First-principles data

Measurements on RbTiPO5 (Pna21) at ambient pressure find an optical gap of 3.44 eV (along a, polarized transmission). With DD-r²SCANH, we obtain for orthorhombic RbTiPO₅ in Pna2₁, No. 33 (pressure: 5 GPa) a calculated band-gap energy of 6.07 eV.
Experimentally, unstrained Cu2CdSnS4 (I-42m) has an optical gap of 1.37 eV. Calculations on stannite-type Cu₂CdSnS₄ (+1% uniaxial deformation along [110]) with SCAN yield a calculated band-gap energy of 0.28 eV.